{"compound": "black orthorhombic CsI3Pb (001) surface", "system": "8.8 Å film", "method": "HSE06", "surface energy [J/m²]": 0.11}
{"compound": "Al4Ga2LaPd", "space_group": "P4/mmm, tetragonal", "method": "r2SCAN", "remark": "doubtful: the k-mesh, or the interpolation on it, may be too coarse", "lattice constant a [Å]": 4.295, "lattice constant c [Å]": 8.186}
{"compound": "Mn3NSn", "space_group": "Cmcm, orthorhombic", "method": "PBEsol", "density of states within about 0.4 eV of the Fermi level [states/eV per atom]": 0.899, "spin polarisation near the Fermi level [%]": -23.94, "largest spin moment on one atom [μB]": 2.302, "expt.": "Mn3NSn (Pm-3m): ordered moment 2.5 μB (powder, for Mn, 250 K, neutron diffraction)"}
{"compound": "Cu2InSi", "space_group": "P21/m", "system": "(001) surface, 12.5 Å film", "method": "r2SCAN", "work function [eV]": 3.89}
{"compound": "Cr5Mn", "space_group": "C2/m, monoclinic", "method": "HISS", "density of states within about 0.2 eV of the Fermi level [states/eV per atom]": 0.472}
{"compound": "AgInSe2", "space_group": "R-3m, rhombohedral", "system": "Pt at the In position, 1 in 7", "method": "HSE06", "theoretical widest gap near the Fermi level [eV]": 0.250, "theoretical gap between filled and empty levels [eV]": 0.000, "expt.": "undoped AgInSe2 (I-42d): band gap 1.18 eV"}
{"compound": "Ba4HfO12RuSn2", "space_group": "R-3m, rhombohedral", "method": "PBEsol", "hole mass (harmonic mean over directions) [m_e]": 3.498, "largest spin moment on one atom [μB]": 1.370, "energy of mixing from Ba4HfRu3O12 and Ba4HfSn3O12 in the R-3m structure [meV/atom]": 12.75}
{"compound": "CoGa2Al6", "space_group": "P-62m", "system": "(10-10) surface, 17.8 Å film", "method": "r2SCAN", "density of states within about 0.2 eV of the Fermi level [states/eV per atom]": 0.302}
{"compound": "Au3Mg2Sc2Zn", "space_group": "P-4m2, tetragonal", "system": "neutral missing Au atom (site 3 of 3), 32-atom cell", "method": "HSE06", "density of states within about 0.4 eV of the Fermi level [states/eV per atom]": 0.424}
{"compound": "Pt2Si2Zr", "space_group": "P4/nmm, tetragonal", "method": "r²SCAN+SOC", "remark": "doubtful: it includes the strain energy of another functional's geometry", "formation energy [eV per atom]": -0.96}
{"compound": "LaY5P6", "space_group": "C2/m", "method": "AM05", "density of states within about 0.4 eV of the Fermi level [states/eV per atom]": 0.133}
{"compound": "AgAl3CuPt", "space_group": "Pmm2, orthorhombic", "system": "neutral Pt on the Ag site, 24-atom cell, from the pure elements", "method": "AM05", "remark": "doubtful: it includes the strain energy of another functional's geometry", "formation energy [eV]": -0.82}
{"compound": "TiRuAgAl", "space_group": "I-4m2", "method": "AM05", "density of states within about 0.2 eV of the Fermi level [states/eV per atom]": 0.743, "mean Fermi velocity [10⁵ m/s]": 3.214}
{"compound": "Au5Cu", "system": "slab cut parallel to the (010) plane, about 8 Å thick ({11-20} on the underlying hexagonal axes), with Li for the outermost Au", "method": "r2SCAN", "work function [eV]": 2.89}
{"compound": "AgGaZn (110) surface", "space_group": "I4mm, tetragonal", "system": "12.2 Å film", "method": "PBEsol", "density of states within about 0.2 eV of the Fermi level [states/eV per atom]": 0.288}
{"compound": "Bi3La8SeTe4", "space_group": "R-3m, rhombohedral", "system": "neutral missing La atom (next to 3 Bi and 3 Te), 32-atom cell", "method": "r²SCAN+D3(BJ)", "density of states within about 0.4 eV of the Fermi level [states/eV per atom]": 0.467}
{"compound": "Ag2InMg2 (100) surface", "space_group": "P4/mbm, tetragonal", "system": "7.5 Å film", "method": "HSE06", "theoretical band gap [eV]": 0.00}
{"compound": "CuSi2Zr", "space_group": "P4/nmm, tetragonal", "method": "r2SCAN", "density of states within about 0.4 eV of the Fermi level [states/eV per atom]": 0.342}
{"compound": "As5Ga2In4P", "space_group": "Pm, monoclinic", "system": "neutral missing As atom (site 3 of 5), 24-atom cell", "method": "MN15", "theoretical widest gap near the Fermi level [eV]": 0.273, "theoretical gap between filled and empty levels [eV]": 0.000}
{"compound": "OSU (100) surface", "space_group": "P4/nmm, tetragonal", "system": "9.4 Å film", "method": "PBEsol", "mean distance to the nearest neighbour [Å]": 2.386, "distance between the film's outermost nuclei [Å]": 8.795, "shortest distance between two atoms [Å]": 2.108}
{"compound": "BC4CuN4", "space_group": "P-43m, cubic", "system": "As at the B position, 1 in 4", "method": "r²SCAN+D3(BJ)-ATM", "substitution energy [eV]": 4.24}
{"compound": "VRuCoPt", "space_group": "Pmmm", "method": "HSEsol", "density of states within about 0.4 eV of the Fermi level [states/eV per atom]": 0.384}
{"compound": "Ni2PdSi2", "space_group": "P4/mbm, tetragonal", "system": "neutral missing Si atom, 30-atom cell, from the pure elements", "method": "r2SCAN", "formation energy [eV]": 1.28}
{"compound": "BMg3N3", "space_group": "P4/mmm, tetragonal", "system": "C at the N position (6-fold site), 1 in 24", "method": "HISS", "theoretical widest gap near the Fermi level [eV]": 1.125, "theoretical gap between filled and empty levels [eV]": 0.000, "net spin moment of the cell [μB]": 1, "largest spin moment on one atom [μB]": 0.499}
{"compound": "AgNiTi", "space_group": "I4mm, tetragonal", "method": "r2SCAN", "density of states within about 0.4 eV of the Fermi level [states/eV per atom]": 0.441}
{"compound": "Mo", "space_group": "Im-3m", "method": "EAM (force field)", "bulk modulus [GPa]": 261, "expt.": "bulk modulus 261 GPa (bcc)"}
{"compound": "RbNa4I5", "space_group": "C2/m", "method": "PBE0", "theoretical widest gap near the Fermi level [eV]": 5.299, "theoretical gap between filled and empty levels [eV]": 5.299}
{"compound": "Hg8S5Se6TeZn4", "space_group": "Cm, monoclinic", "method": "Stillinger-Weber (force field)", "bulk modulus [GPa]": 64}
{"compound": "MgTiZn2 (110) surface", "space_group": "Fm-3m, cubic", "system": "6.7 Å film", "method": "HSE06", "density of states within about 0.2 eV of the Fermi level [states/eV per atom]": 0.425}
{"compound": "Al2Ga5Sb7", "space_group": "I-4m2, tetragonal", "system": "Sn at the Sb position (site 4 of 4), 7.14% Sn", "method": "r²SCAN+D3(BJ)-ATM", "theoretical widest gap near the Fermi level [eV]": 0.639, "theoretical gap between filled and empty levels [eV]": 0.000}
{"compound": "BrCsHgI2 (100) surface", "space_group": "P21/m, monoclinic", "system": "7.8 Å film", "method": "GW (G0W0@PBEsol)", "theoretical band gap [eV]": 4.98}
{"compound": "AuSn4 (110) surface", "space_group": "I41/a, tetragonal", "system": "4.4 Å film", "method": "optB86b-vdW", "work function [eV]": 4.39}